DFT results

* intermetallic Ni₃Ir₈ [No. 12]: r2SCAN meta-GGA volume 13.3 Å³ per atom
* Nb₅Pd₄As₄ (niobium palladium arsenide) [No. 87]: r2SCAN meta-GGA volume 16.2 Å³ per atom [expt.: volume = 15.89 Å³/atom (diffraction)]
* ScAsO3 [R3m]: r2SCAN meta-GGA volume 14.5 Å³ per atom
* CeTiGe [P4/nmm]: r2SCAN meta-GGA volume 22.7 Å³ per atom
* LiMnIrH₆ (lithium manganese iridium hydride) [No. 216]: r2SCAN meta-GGA volume 8.0 Å³ per atom
* CuCd2AlSe4 [I-42m]: r2SCAN meta-GGA volume 25.0 Å³ per atom
* Nb₂YO₅N [No. 1]: r2SCAN meta-GGA volume 12.3 Å³ per atom
* SbF₃ [No. 40]: r2SCAN+rVV10 volume 15.5 Å³ per atom [expt.: volume = 16.76 Å³/atom (diffraction)]
* Ruddlesden-Popper Fe₂Sr₃O₇: r2SCAN meta-GGA volume 12.3 Å³ per atom [expt.: Fe2Sr3O7 (P4/mmm): volume = 12.60 Å³/atom (diffraction)]
* Sc₄In₂O₉ (scandium indium oxide) [No. 165]: r2SCAN meta-GGA volume 12.1 Å³ per atom
* Be2TeSe [R3m]: r2SCAN meta-GGA volume 19.9 Å³ per atom
* La₂TiN₃ (lanthanum titanium nitride) [No. 15]: r2SCAN meta-GGA volume 16.1 Å³ per atom
* tetragonal BaO₂: r2SCAN meta-GGA volume 16.6 Å³ per atom [expt.: volume = 16.52 Å³/atom (diffraction)]
* intermetallic BaCd [No. 221]: revTPSS volume 36.7 Å³ per atom
* SrSbF₅ [No. 57]: r2SCAN+rVV10 volume 15.1 Å³ per atom [expt.: volume = 15.55 Å³/atom (diffraction)]
* BaHo₂Te₄ (barium holmium telluride) [No. 62]: r2SCAN+rVV10 volume 34.8 Å³ per atom [expt.: volume = 34.70 Å³/atom (diffraction)]
* K₂Mg₃F₈ (potassium magnesium fluoride) [No. 12]: r2SCAN meta-GGA volume 14.7 Å³ per atom
* Fe2O(BO3) [P21/c]: r2SCAN+U volume 10.0 Å³ per atom [expt.: volume = 9.83 Å³/atom (diffraction)]
* Nb4CoPt3 [Pmm2]: r2SCAN meta-GGA volume 15.9 Å³ per atom
* Mg₂HgZnSe₄ (magnesium mercury zinc selenide) [No. 121]: r2SCAN+rVV10 volume 25.7 Å³ per atom
* SmRu₂Si₂ (samarium ruthenium silicide) [No. 139]: r2SCAN meta-GGA volume 16.9 Å³ per atom
* cubic K₂TeBr₆ [No. 225]: r2SCAN+rVV10 volume 33.3 Å³ per atom [expt.: volume = 34.47 Å³/atom (diffraction)]
* CrUO₄ (chromium uranium oxide) [No. 60]: r2SCAN+U volume 12.2 Å³ per atom [expt.: volume = 12.09 Å³/atom (diffraction)]
* NaLa2OsO6 [P21/c]: r2SCAN meta-GGA volume 13.4 Å³ per atom [expt.: volume = 13.38 Å³/atom (294 K, diffraction)]
* Ag₃PS₄ [No. 121]: r2SCAN meta-GGA volume 21.7 Å³ per atom [expt.: Ag3PS4 (Pmn21): volume = 21.32 Å³/atom (diffraction)]
* RbBa₂I₅ (rubidium barium iodide) [No. 14]: r2SCAN meta-GGA volume 45.6 Å³ per atom
* sulvanite VCu₃S₄: r2SCANh volume 19.6 Å³ per atom [expt.: volume = 19.59 Å³/atom (diffraction)]
* intermetallic FeCoAl₂ [No. 123]: r2SCAN meta-GGA volume 11.7 Å³ per atom
* Fe2Pt [Fd-3m]: r2SCAN meta-GGA volume 13.0 Å³ per atom
* Mn₃InC (manganese indium carbide) [No. 221]: r2SCAN meta-GGA volume 13.6 Å³ per atom
* RbK2Cu3As2 [R-3m]: r2SCAN meta-GGA volume 25.1 Å³ per atom
* intermetallic NbNi [No. 166]: r2SCAN meta-GGA volume 14.0 Å³ per atom